First-principles data

AM05 run on rutile HfO2 finished: elastic constant C33 = 482.8 GPa, elastic constant C44 = 105.7 GPa, Poisson's ratio (Hill average) = 0.297; vs lab value: HfO2 (phase not stated): Poisson's ratio = 0.25 (bulk value)
r2SCAN run on Pb2 S3 Sn1 (space group P-3m1) finished: elastic constant C33 = 85.81 GPa, elastic constant C44 = 47.89 GPa, Poisson's ratio (Hill average) = 0.261, longitudinal speed of sound in a polycrystal = 3.886 km/s, transverse speed of sound in a polycrystal = 2.209 km/s, elastic Debye temperature = 246.9 K
PBEsol run on Pb1 Pd2 Sc2 (space group P4/mbm) finished: elastic constant C33 = 141.8 GPa, elastic constant C44 = 38.24 GPa, Poisson's ratio (Hill average) = 0.342, longitudinal speed of sound in a polycrystal = 4.153 km/s, transverse speed of sound in a polycrystal = 2.033 km/s, elastic Debye temperature = 253.5 K
PBE run on Al1 In1 O3 (space group R3c) finished: elastic constant C33 = 242.3 GPa, elastic constant C44 = 83.52 GPa
PBE+D3(BJ) run on Cd1 O3 Sn1 (space group R32) finished: elastic constant C33 = 185.8 GPa, elastic constant C44 = 45.82 GPa, Poisson's ratio (Hill average) = 0.358, longitudinal speed of sound in a polycrystal = 5.416 km/s, transverse speed of sound in a polycrystal = 2.544 km/s, elastic Debye temperature = 359.6 K; vs lab value: Cd1 O3 Sn1 (perovskite structure, Pnma): longitudinal speed of sound = 6.33 km/s (polycrystal), transverse speed of sound = 3.38 km/s (polycrystal)
PBEsol run on CuAu-ordered InGaP2 (space group P-4m2) finished: elastic constant C33 = 113.3 GPa, elastic constant C44 = 52.48 GPa, Poisson's ratio (Hill average) = 0.270, Vickers hardness (empirical estimate) = 6.114 GPa, longitudinal speed of sound in a polycrystal = 5.332 km/s, transverse speed of sound in a polycrystal = 2.993 km/s
PBE+D3(BJ) run on Hf1 Se2 (space group P-3m1), keeping the HfS2 lattice finished: elastic constant C33 = 127.0 GPa, elastic constant C44 = 36.37 GPa, Poisson's ratio (Hill average) = 0.237
PBE run on ScIn3O6 (space group R3) finished: elastic constant C33 = 199.8 GPa, elastic constant C44 = 59.41 GPa, Poisson's ratio (Hill average) = 0.320, longitudinal speed of sound in a polycrystal = 6.174 km/s, transverse speed of sound in a polycrystal = 3.178 km/s, elastic Debye temperature = 449.2 K
PBE run on In1 O3 Sc1 (space group P6_3/mmc) finished: elastic constant C33 = 235.7 GPa, elastic constant C44 = 61.75 GPa, Poisson's ratio (Hill average) = 0.329, longitudinal speed of sound in a polycrystal = 6.635 km/s, transverse speed of sound in a polycrystal = 3.348 km/s, elastic Debye temperature = 472.4 K
PBEsol run on Cd1 Cu2 O4 Zn1 (space group P4/mmm) finished: elastic constant C33 = 230.9 GPa, elastic constant C44 = 48.72 GPa, Poisson's ratio (Hill average) = 0.384, longitudinal speed of sound in a polycrystal = 5.664 km/s, transverse speed of sound in a polycrystal = 2.461 km/s, elastic Debye temperature = 378.7 K
r2SCAN run on Ga1 O4 P1 (space group I-4), keeping the AlPO4 lattice finished: elastic constant C33 = 53.44 GPa, elastic constant C44 = 19.76 GPa, Poisson's ratio (Hill average) = 0.173, longitudinal speed of sound in a polycrystal = 4.156 km/s, transverse speed of sound in a polycrystal = 2.614 km/s, elastic Debye temperature = 344.6 K
PBEsol run on Al1 O4 P1 (space group I-4) finished: elastic constant C33 = 60.50 GPa, elastic constant C44 = 16.26 GPa, Poisson's ratio (Hill average) = 0.099, longitudinal speed of sound in a polycrystal = 4.737 km/s, transverse speed of sound in a polycrystal = 3.159 km/s, elastic Debye temperature = 411.0 K; vs lab value: Al1 O4 P1 (α-quartz type, P3121): Poisson's ratio = 0.09 (298 K, Hill average from single-crystal constants, ultrasonic pulse), longitudinal speed of sound = 5.29 km/s (298 K, Hill average from single-crystal constants, ultrasonic pulse), transverse speed of sound = 3.55 km/s (298 K, Hill average from single-crystal constants, ultrasonic pulse), Debye temperature = 492.5 K (298 K, from elastic constants, ultrasonic pulse)
r2SCAN run on Ba3 O7 Sn2 (space group I4/mmm) finished: elastic constant C33 = 220.9 GPa, elastic constant C44 = 56.05 GPa, Poisson's ratio (Hill average) = 0.269, longitudinal speed of sound in a polycrystal = 5.638 km/s, transverse speed of sound in a polycrystal = 3.171 km/s, elastic Debye temperature = 421.6 K
PBE run on Li1 Na1 O6 Ta2 (space group R32) finished: elastic constant C33 = 264.2 GPa, elastic constant C44 = 80.33 GPa, hole mass (harmonic mean over directions) = 2.323 m_e
PBE run on N4 P1 Sc5 (space group R-3m) finished: elastic constant C33 = 324.8 GPa, elastic constant C44 = 119.0 GPa
r2SCAN run on KMgBiH6 (space group P3m1) finished: elastic constant C33 = 23.29 GPa, elastic constant C44 = 6.61 GPa, Poisson's ratio (Hill average) = 0.230, longitudinal speed of sound in a polycrystal = 2.443 km/s, transverse speed of sound in a polycrystal = 1.447 km/s, elastic Debye temperature = 189.1 K
optB88-vdW run on ordered Si0.5Sn0.5 (space group R-3m) finished: elastic constant C33 = 111.7 GPa, elastic constant C44 = 31.48 GPa
PBEsol run on Al1 As1 B1 N1 (space group P3m1) finished: elastic constant C33 = 342.2 GPa, elastic constant C44 = 68.24 GPa, Poisson's ratio (Hill average) = 0.227, longitudinal speed of sound in a polycrystal = 8.241 km/s, transverse speed of sound in a polycrystal = 4.899 km/s, elastic Debye temperature = 698.5 K
PBE run on K1 S2 Y1 (space group R-3m) finished: elastic constant C33 = 72.51 GPa, elastic constant C44 = 24.98 GPa
PBE run on Li2 O1 Se1 Zn1 (space group P4/mmm) finished: elastic constant C33 = 146.9 GPa, elastic constant C44 = 53.97 GPa
PBEsol run on Na2 Nb1 O6 Ta1 (space group R3) finished: elastic constant C33 = 95.39 GPa, elastic constant C44 = 27.56 GPa, Poisson's ratio (Hill average) = 0.291, longitudinal speed of sound in a polycrystal = 5.079 km/s, transverse speed of sound in a polycrystal = 2.756 km/s, elastic Debye temperature = 390.9 K
PBE run on Cl6 Cs1 Ti1 Tl1 (space group P3m1) finished: elastic constant C33 = 5.19 GPa, elastic constant C44 = 1.16 GPa, Poisson's ratio (Hill average) = 0.326, longitudinal speed of sound in a polycrystal = 1.810 km/s, transverse speed of sound in a polycrystal = 0.920 km/s, elastic Debye temperature = 96.21 K
AM05 run on α-GaN finished: elastic constant C33 = 376.1 GPa, elastic constant C44 = 91.76 GPa, Poisson's ratio (Hill average) = 0.256, Vickers hardness (empirical estimate) = 16.18 GPa, longitudinal speed of sound in a polycrystal = 7.347 km/s, transverse speed of sound in a polycrystal = 4.208 km/s; vs lab value: C33 = 398 GPa (wurtzite, single crystal, bulk), C44 = 105 GPa (298 K), Poisson's ratio = 0.18 (single crystal, 298 K), nanoindentation hardness = 15.5 GPa (wurtzite, 300 K), longitudinal speed of sound = 8 km/s (wurtzite), transverse speed of sound = 4.444 km/s (single crystal, average of measured single-crystal elastic constants)
PBE run on In2 La1 Sn1 (space group P4/mmm) finished: elastic constant C33 = 77.18 GPa, elastic constant C44 = 28.49 GPa, Poisson's ratio (Hill average) = 0.287, longitudinal speed of sound in a polycrystal = 3.431 km/s, transverse speed of sound in a polycrystal = 1.877 km/s, elastic Debye temperature = 206.0 K
GFN1-xTB (tight binding) run on C5 Pb1 Si4 (space group I-4m2) finished: elastic constant C33 = 283.1 GPa, elastic constant C44 = 140.2 GPa, Poisson's ratio (Hill average) = 0.238, longitudinal speed of sound in a polycrystal = 8.099 km/s, transverse speed of sound in a polycrystal = 4.749 km/s, elastic Debye temperature = 679.6 K
PBE run on La1 Pd2 Sn1 (space group P4/mmm) finished: elastic constant C33 = 98.30 GPa, elastic constant C44 = 10.20 GPa, Poisson's ratio (Hill average) = 0.403, longitudinal speed of sound in a polycrystal = 3.485 km/s, transverse speed of sound in a polycrystal = 1.402 km/s, elastic Debye temperature = 169.1 K
WC run on Cu2 Ga1 In1 O4 (space group P-3m1) finished: elastic constant C33 = 422.4 GPa, elastic constant C44 = 17.63 GPa, Poisson's ratio (Hill average) = 0.376, longitudinal speed of sound in a polycrystal = 5.713 km/s, transverse speed of sound in a polycrystal = 2.551 km/s, elastic Debye temperature = 369.9 K
PBEsol run on hexagonal close-packed Pb finished: elastic constant C33 = 60.08 GPa, elastic constant C44 = 7.95 GPa, Poisson's ratio (Hill average) = 0.390, longitudinal speed of sound in a polycrystal = 2.304 km/s, transverse speed of sound in a polycrystal = 0.978 km/s, elastic Debye temperature = 106.0 K; vs lab value: Pb (Fm-3m): Poisson's ratio = 0.43 (298 K), longitudinal speed of sound = 2160 m/s (rolled), transverse speed of sound = 700 m/s (293 K); Pb (fcc, Fm-3m): Debye temperature = 105 K
PBEsol run on Al1 As3 Ga1 In1 (space group P3m1) finished: elastic constant C33 = 129.6 GPa, elastic constant C44 = 30.87 GPa, Poisson's ratio (Hill average) = 0.271, Vickers hardness (empirical estimate) = 5.287 GPa, longitudinal speed of sound in a polycrystal = 4.758 km/s, transverse speed of sound in a polycrystal = 2.668 km/s
PBE run on ordered Ga0.5Al0.5P (space group P-4m2), keeping the GaAlAs2 lattice finished: elastic constant C33 = 87.61 GPa, elastic constant C44 = 50.31 GPa
PBEsol run on Zn6Se5Te (space group P3m1) finished: elastic constant C33 = 119.4 GPa, elastic constant C44 = 22.44 GPa, Poisson's ratio (Hill average) = 0.308, longitudinal speed of sound in a polycrystal = 4.237 km/s, transverse speed of sound in a polycrystal = 2.233 km/s, elastic Debye temperature = 260.4 K
LDA run on HgMgSeTe (space group R3m) finished: elastic constant C33 = 64.52 GPa, elastic constant C44 = 11.37 GPa, Poisson's ratio (Hill average) = 0.357, longitudinal speed of sound in a polycrystal = 3.257 km/s, transverse speed of sound in a polycrystal = 1.538 km/s, elastic Debye temperature = 165.7 K